Crystal	Space group	System	Method	Remark	Result	experimental value
CaPb3I8	-	sheet, +0.75% biaxial strain in its plane	PBE	-	lowest optical phonon at the zone centre (negative if imaginary) 23.09 cm⁻¹	-
Pb2TiHfO6	Pmm2, no. 25	-	SevenNet-0 (machine-learned potential)	-	volume 14.0 Å³ per atom	-
ScLuAl2O6	I-42m, no. 121	-	LDA	-	formation energy -3.53 eV per atom	-
stannic oxide (SnO2)	P3_121, no. 152	-	PBE+D3(BJ)	doubtful: it includes the strain energy of another functional's geometry	energy relative to the P6222 structure -110.8 meV/atom	-
Pb2ZnSTe2	P3m1, no. 156	-	PET-OMat-S (machine-learned potential)	-	volume 36.0 Å³ per atom	-
K2TaNbO6	P4mm, no. 99	+1.6% biaxial strain in the (001) plane	PBE	-	energy relative to the unstrained cell 7.207 meV/atom; mean in-plane stress, positive in tension 5.610 GPa	-
rhombohedral potassium niobium oxide	-	-	vdW-DF-cx	-	computed band gap 1.92 eV	-
LiInHf2O6	R3, no. 146	-	PBE+U	-	computed smallest direct gap 4.208 eV	-
IrAl2	P4/mmm, no. 123	+1% uniaxial strain along [110]	PBEsol	-	density of states within about 0.2 eV of the Fermi level 0.327 states/eV per atom; mean Fermi velocity 8.355 10⁵ m/s; energy relative to the unstrained cell 0.545 meV/atom; uniaxial stress, positive in tension 1.073 GPa	-
Pb3ZrHfSnO9	Pm, no. 6	+1% uniaxial strain along [100], other dimensions held	PET-OMat-S (machine-learned potential)	-	energy relative to the unstrained cell 0.778 meV/atom; uniaxial stress, positive in tension 1.675 GPa	-
Ti3NbN4	P4/mmm	+2.4% uniaxial strain along [110]	r2SCAN	doubtful	energy relative to the unstrained cell 9.336 meV/atom	-
alpha-quartz-type carbon dioxide	-	at 7.5 GPa	GLLB-SC	-	hole mass (harmonic mean over directions) 1.731 m_e	-
palladium ditelluride (PdTe2)	P-3m1, no. 164	at 3 GPa	PBEsol	doubtful	mean Fermi velocity 6.621 10⁵ m/s	-
m-hafnium dioxide	-	-	WC	doubtful	hole mass (harmonic mean over directions) 2.401 m_e	-
β-tridymite silicon dioxide	P6_3/mmc, no. 194	-	PET-OMat-S (machine-learned potential)	-	volume 17.3 Å³ per atom	volume 15.23 Å³/atom (diffraction)
cubic strontium zirconium oxide	Pm-3m, no. 221	-	optB88-vdW	-	electron effective mass 0.50 electron masses	-
NbSiC2	P3m1, no. 156	-	MACE-MPA-0 (machine-learned potential)	-	volume 12.4 Å³ per atom	-
CuTe2Cl	-	sheet	revPBE+D3(BJ)	-	ionization energy 4.86 eV	-
Mg3ZnO4	Pmm2, no. 25	+1.5% biaxial strain in the (010) plane	PBEsol	-	longest distance from O to its first shell of neighbours 2.093 Å; strain normal to the (010) plane -1.066 %	-
Ta2NbP3	P-6	-	PET-OMat-S (machine-learned potential)	-	bulk modulus 156 GPa	-
Ge9Sn	R3m, no. 160	-	PBE	doubtful: it includes the strain energy of another functional's geometry	formation energy 0.05 eV per atom	-
Ca4PNbS8	C2/m, no. 12	-	HSE06	-	computed band gap 0.00 eV	-
BaMgC2O6	R-3m, no. 166	-	LAK	-	formation energy -2.41 eV per atom	formation enthalpy -2351 kJ/mol, or -2.437 eV/atom (powder, 298.15 K, temperature dependence of the solubility product)
SrBrI	P3m1, no. 156	-	PBE0@PBE	-	computed band gap 5.82 eV	SrBrI (Pnma): optical gap 5.7 eV (78 K)
PbFe2ZrO6	R3, no. 146	+2% uniaxial strain along [0001]	PBE	-	hole mass (harmonic mean over directions) 2.396 m_e; largest spin moment on one atom 3.751 μB; energy relative to the unstrained cell 1.782 meV/atom; uniaxial stress, positive in tension 2.549 GPa	-
Li2PbIn	Pmmm, no. 47	P4/mmm order with 33% unlike pairs	PET-MAD-S 1.6 (machine-learned potential)	doubtful: it relaxed to a cell whose proportions differ from the given one's by over 8%	volume 20.9 Å³ per atom	-
InBP2	P3m1, no. 156	+1% uniaxial strain along [0001]	r2SCAN	-	volume 18.3 Å³ per atom	-
niobium(IV) selenide (NbSe2)	-	sheet	PBE	-	density of states within about 0.2 eV of the Fermi level 0.906 states/eV per atom	-
delta-NbNi3	-	-3% biaxial strain in the (001) plane	PBE	-	volume 12.0 Å³ per atom	unstrained NbNi3 (Pmmn): volume 12.44 Å³/atom (diffraction)
LiMg2Mn3O8	R3m	at 5 GPa	PBEsol	-	density of states within about 0.4 eV of the Fermi level 0.209 states/eV per atom; spin polarisation near the Fermi level -91.99 %; largest spin moment on one atom 2.478 μB	-
InGaP2	P3m1, no. 156	-0.75% biaxial strain in the (10-10) plane	PBEsol	-	energy relative to the unstrained cell 1.064 meV/atom; mean in-plane stress, positive in tension -1.077 GPa	-
MgCdPb2O4	I4mm	+0.8% biaxial strain in the (001) plane	r²SCAN+rVV10	-	computed band gap 0.61 eV	-